formula	space group	case	method	remark	result	experiment
Ag1 Ba1 Cr1 Te3	No. 11	-	PBEsol	-	volume 27.5 Å³ per atom	-
In3 Rh1 Sc3 Sn2(10-10) slab	No. 189	t_film = 6.3 Å	r2SCAN	-	mean distance to the nearest neighbour 2.784 Å; distance between the film's outermost nuclei 4.727 Å; shortest distance between two atoms 2.636 Å	-
elemental silicon-III(110) slab	-	7.0-Å-thick slab passivated with hydrogen	r2SCAN	-	calculated smallest direct gap 1.244 eV	bulk Si (Ia-3): band gap 0.03 eV (far-infrared transmission)
Mo3 Se7 Ta1 Te1	No. 1	Sb substituting for Se (site 1 of 7), on 1 of 14 sublattice sites	rVV10	-	density of states within about 0.4 eV of the Fermi level 0.558 states/eV per atom	-
Hf4 Rh3 Ru1(100) slab	No. 139	t_film = 9.0 Å	r2SCAN	-	mean distance to the nearest neighbour 2.719 Å; distance between the film's outermost nuclei 6.971 Å; shortest distance between two atoms 2.617 Å	-
Fe1 Hf6 In2	No. 189	Pb substituting for In, on 1 of 6 sublattice sites	LDA	doubtful: it includes the strain energy of another functional's geometry	substitution energy -0.04 eV	-
RhPtNi2	P4mm	(110) surface, 7.5 Å film	r2SCAN	-	density of states within about 0.2 eV of the Fermi level 1.168 states/eV per atom; spin polarisation near the Fermi level -52.86 %; largest spin moment on one atom 1.079 μB	-
Au1 Br3 Cs4	No. 65	neutral antisite Br on the Au sublattice, 32-atom host supercell, chemical potentials taken from the elemental phases	r2SCAN	-	defect formation energy -3.63 eV	-
Cu3SbSe4	P-43m	P substituting for Se, 1 in 16	HISS	-	density of states within about 0.4 eV of the Fermi level 0.220 states/eV per atom	-
In3Al3PSb5	P3m1	neutral Sb-on-In antisite (next to 4 Sb), 36-atom cell	PBEsol	-	calculated gap between filled and empty levels 0.000 eV	-
GdPd2Si	Pnma	(100) surface, 11.0 Å film	HISS	-	net moment 1.84 μB per atom	-
F6 Li1 Sr1 Zn1(11-20) slab	No. 149	t_film = 5.1 Å	HSE12s	-	work function 10.04 eV	-